DFT results

With AM05, we obtain for Cs2NaMnH6 (P-3m1) (+1.5% biaxial strain in the (0001) plane) a net magnetization of 0.20 μB/atom.
With DFT (PBEsol), we obtain for TlNiScF6 (P312) a net magnetization of 0.22 μB/atom.
Calculations on U₂OsC₂ (I4/mmm) (under biaxial strain of +3.6% in the (001) plane) with DFT-LDA yield a net magnetization of 0.00 μB/atom.
Calculations on CuV₃O₈ (C2/m) with r2SCAN meta-GGA (remark: doubtful: the result may have an error that comes from the set-up or the analysis) yield a net magnetization of 0.00 μB/atom.
Calculations on LaGdNi₄Ga₂ (P6̄m2) with r2SCAN meta-GGA yield a net magnetization of 0.90 μB/atom.
With PBEsol+U, we obtain for GdPt₃Ge (P4mm) a net magnetization of 1.43 μB/atom.
With r2SCAN meta-GGA, we obtain for FeIr₂Ge (Fm3̄m) a net magnetization of 1.14 μB/atom.
With r²SCAN+rVV10, we obtain for CoNi4Cu3 (Cmmm) a net magnetization of 0.53 μB/atom.
With HSE06 hybrid DFT, we obtain for LaMnO₃ (lanthanum manganite) (C2/m) (remark: not the ground state) a net magnetization of 0.00 μB/atom.
Calculations on Fe5Pt6Mn (Cmmm) with WC yield a net magnetization of 1.70 μB/atom.
Calculations on NbCrPt₆ (P4/mmm) with DFT-LDA yield a net magnetization of 0.43 μB/atom.
With vdW-DF-cx, we obtain for NbMoF₆ (P4/mmm) a net magnetization of 0.42 μB/atom.
With DFT-LDA, we obtain for MoMnGaC (P3̄m1) a net magnetization of 0.53 μB/atom.
With HSE12s, we obtain for EuNi₄Sb₂ (R3̄m) a net magnetization of 1.45 μB/atom.
With r2SCAN meta-GGA, we obtain for Sc₃Ti₃FeBiSb (P6̄2m) a net magnetization of 0.34 μB/atom.
Calculations on Heusler FeCo₂Ga (external pressure of 3 GPa) with WC yield a net magnetization of 1.25 μB/atom. When FeCo2Ga (Fm-3m) at ambient pressure is measured, the saturation moment per atom is 1.292 μB.
Calculations on TaMnIr₂ (Pmmm) (external pressure of 6 GPa) with DFT (PBEsol) (remark: not the ground state) yield a net magnetization of 0.00 μB/atom.
With AM05, we obtain for MnPd2Sn (Fm-3m) a net magnetization of 1.04 μB/atom. In the lab, it shows a saturation moment per atom of 1.058 μB (saturation magnetisation).
Calculations on Na₂TiFCl₄ (P4/mmm) with BEEF-vdW yield a net magnetization of 0.12 μB/atom.
With DFT (PBEsol), we obtain for UNiP₂ (P4/nmm) a net magnetization of 0.27 μB/atom.
Calculations on Co₄N (tetracobalt nitride) (Pm3̄m) with WC yield a net magnetization of 1.24 μB/atom.
With r2SCAN meta-GGA, we obtain for rock-salt nickel oxide (in the ferromagnetic phase) a net magnetization of 1.00 μB/atom.
With PBEsol+SOC, we obtain for SnFeH (Pmma) a net magnetization of 0.33 μB/atom.
With WC, we obtain for CaSc2FeS6 (R-3) a net magnetization of 0.19 μB/atom.